DFT results

formula  space group  system  functional  remark  cell volume per atom [Å3/atom]  experimental value
In3Cu5O4  C2/m  -  SevenNet-0 (machine-learned potential)  -  16.0  -
silica  C2221  -  SevenNet-0 (machine-learned potential)  -  15.8  volume 15.08 Å³/atom (diffraction)
ordered Hf0.5Zr0.5O2  P-4m2  -1% (001) biaxial strain  DFT-r2SCAN  -  10.9  -
rock-salt InSb  Fm-3m  -  DFT-r2SCAN  -  28.2  InSb (F-43m): volume 33.85 Å³/atom (diffraction)
WZ indium phosphide  -  -  GFN1-xTB (tight binding)  -  26.7  InP (F-43m): volume 25.41 Å³/atom (diffraction)
thortveitite-type magnesium pyroarsenate  C2/m  -  DFT-r2SCAN  -  11.8  volume 11.77 Å³/atom (diffraction)
Na3AlCSe  Ima2  +2% (001) biaxial strain  DFT-PBEsol  -  20.4  -
Ti5Al2C3  R-3m  +3% biaxial strain in the (0001) plane  PET-MAD-S 1.6 (machine-learned potential)  -  13.8  -
Li2TaNbO6  Amm2  under an applied pressure of 20 GPa  SevenNet-0 (machine-learned potential)  doubtful: it relaxed to a cell whose proportions differ from the given one's by over 8%  11.2  -
ordered Sn0.5Ge0.5C7  Amm2  -  SevenNet-0 (machine-learned potential)  -  7.1  -
YRh2Si2  I4/mmm  -  DFT-PBE  -  16.6  -
ordered HgS0.5Se0.5  P3m1  -  Stillinger-Weber (force field)  -  26.6  -
PtAl3  P2/m  -  LAK  -  16.9  -
B20 RuGe  P213  -3% biaxial strain in the (001) plane  PET-OMat-S (machine-learned potential)  -  14.3  -
ordered Si0.5Sn0.5  Pm-3m  -  GFN1-xTB (tight binding)  -  17.2  -
Pb2BiTaO6  Fm-3m  -  SevenNet-l3i5 (machine-learned potential)  -  15.9  -
Li3Cl2Br  P-6m2  -  MACE-MPA-0 (machine-learned potential)  -  18.9  -
NiAs-type titanium monoselenide  -  -  PET-OMat-S (machine-learned potential)  -  17.2  volume 17.06 Å³/atom (diffraction)
defect chalcopyrite mercury gallium selenide  I-4  -  DFT-PBEsol  -  25.3  -
ordered Zr0.5Ti0.5Si  P21/m  -  MACE-MPA-0 (machine-learned potential)  -  16.3  -
germanium  P63/mmc  -  PET-OMat-S (machine-learned potential)  -  19.4  Ge (Fd-3m): volume 22.63 Å³/atom (diffraction)
Ba2ZrTiO6  P4/mmm  +1.5% uniaxial deformation along [110]  DFT-r2SCAN  -  14.0  -
Ga4B3P7  Cm  -  DFT-PBE  -  16.5  -
Ge3Si  P3m1  +1.5% biaxial strain in the (0001) plane  rSCAN  -  22.7  -
isoferroplatinum (Pt3Fe)  -  -  EAM (force field)  not the ground state  13.9  volume 14.42 Å³/atom (diffraction)
HfMo3N4  P-3m1  -  SevenNet-0 (machine-learned potential)  -  10.6  -
CdHg4ZnS6  Cm  -  PET-OMat-S (machine-learned potential)  -  25.6  -
SnSi3  P-4m2  +2% biaxial strain in the (110) plane  DFT-PBE  -  24.5  -
WN  P63/mmc  -  PET-OMAD-S (machine-learned potential)  -  10.0  WN (P-6m2): volume 10.23 Å³/atom (diffraction)
Sc4N3F3  C2  -1% uniaxial deformation along [100]  PET-MAD-S 1.6 (machine-learned potential)  -  12.8  -
ZrRuN2  R-3m  +3% uniaxial deformation along [11-20]  optB88-vdW  -  10.9  -
InGa2P2Sb  P3m1  -  r2SCAN+rVV10  -  24.5  -